Computed values

Within GGA-PBE, orthorhombic ordered Hf$_{0.5}$Ti$_{0.5}$FeH [Amm2] (biaxially strained by +1.6% in the (001) plane, cell otherwise fixed) (remark: doubtful) is found to have a largest spin moment on one atom of 0.333 μB.

RbNb4O5F [P4/mmm] (on the lattice of KNb4O5F) was studied in SCAN, where its density of states within about 0.4 eV of the Fermi level equals 0.200 states/eV per atom.

hexagonal InP [P6$_{3}$/mmc] was studied in GFN1-xTB (tight binding), where its bulk modulus equals 92 GPa. In experiments on InP (F-43m), the bulk modulus is 72.5 GPa.

monoclinic CuGaSeTe [Cm] was studied in PBE+SOC, where its density of states within about 0.4 eV of the Fermi level equals 0.433 states/eV per atom.

cubic PbF$_{2}$ [Fm-3m] ((111) in-plane biaxial strain of -1.5%) was studied in GGA-PBEsol, where its energy relative to the unstrained cell equals 2.463 meV/atom and its mean in-plane stress, positive in tension equals -1.508 GPa.

rhombohedral SiC [R-3m] was studied in GGA-PBE, where its volume equals 11.1 Å³/atom. Measurements on SiC (R3m) find a volume of 10.35 Å³/atom (diffraction).

Ag2HBr [P4/nmm] was studied in HSE06@PBE, where its theoretical band gap equals 1.95 eV.

Within PET-OMAD-S (machine-learned potential), Rb4Au7Sn2 [R-3m] (+1.5% biaxial strain in the (11-20) plane) is found to have a volume of 30.0 Å³/atom. Experimentally, unstrained Rb4Au7Sn2 (R-3m) has a volume of 29.88 Å³/atom (diffraction).

w-BN [P63mc] was studied in LDA, where its elastic constant C33 equals 1082 GPa, its elastic constant C44 equals 347.7 GPa, its Poisson's ratio (Hill average) equals 0.117, its Vickers hardness (empirical estimate) equals 61.20 GPa, its longitudinal speed of sound in a polycrystal equals 16.17 km/s and its transverse speed of sound in a polycrystal equals 10.65 km/s. Experimentally, it has a Knoop hardness of 33.3 GPa (Knoop microhardness), a longitudinal speed of sound of 16000 m/s (wurtzite, orientational average, inelastic X-ray scattering) and a transverse speed of sound of 11450 m/s (wurtzite, orientational average, inelastic X-ray scattering). Experimentally, BN (cubic, F-43m) has a Poisson's ratio of 0.15.

Co [Fm-3m] was studied in PET-OMat-S (machine-learned potential), where its shear modulus (Hill average) equals 97.32 GPa, its Young's modulus (Hill average) equals 244.9 GPa, its elastic constant C11 equals 240.7 GPa, its elastic constant C12 equals 132.7 GPa and its elastic constant C44 equals 144.3 GPa. Experiment gives Co (Fm-3m) a Young's modulus of 199.7 GPa (β (fcc), 298 K), a C11 of 225 GPa (298 K), a C12 of 160 GPa (298 K) and a C44 of 92 GPa (298 K). Experiment gives Co (P63/mmc) a shear modulus of 76.532 GPa.

tetragonal ordered CsCl$_{0.5}$Br$_{0.5}$ [P4/mmm] ((001) in-plane biaxial strain of +3.6%) was studied in PET-OMAD-S (machine-learned potential) (remark: without LO-TO splitting), where its highest zone-center phonon frequency equals 111 cm-1.

orthorhombic Sr$_{3}$HfTi$_{2}$O$_{9}$ [Cmmm] ((001) in-plane biaxial strain of +2%) was studied in MACE-MPA-0 (machine-learned potential), where its energy relative to the unstrained cell equals 10.62 meV/atom and its mean in-plane stress, positive in tension equals 6.281 GPa.

Within GGA-PBE, GeSi2O6 [C2] (+2.4% biaxial strain in the (010) plane) is found to have a volume of 14.2 Å³/atom.

Within GGA-PBEsol, trigonal ZrVCSn [P3m1] is found to have a density of 6.050 g/cm³, a mean distance to the nearest neighbour of 2.169 Å, a lattice constant a of 3.264 Å, a lattice constant c of 8.118 Å and a mean distance from the Zr site to its 4 nearest neighbours of 2.926 Å.

triclinic K$_{5}$Cr$_{8}$O$_{16}$ [P-1] was studied in r²SCAN, where its theoretical gap between filled and empty bands at the mesh's k-points, which can be wider than the band gap (0 if under 0.1 eV) equals 0.00 eV.

rhombohedral BaHfPBi [R3m] was studied in SCAN, where its density of states within about 0.2 eV of the Fermi level equals 0.376 states/eV per atom and its mean Fermi velocity equals 5.326 10⁵ m/s.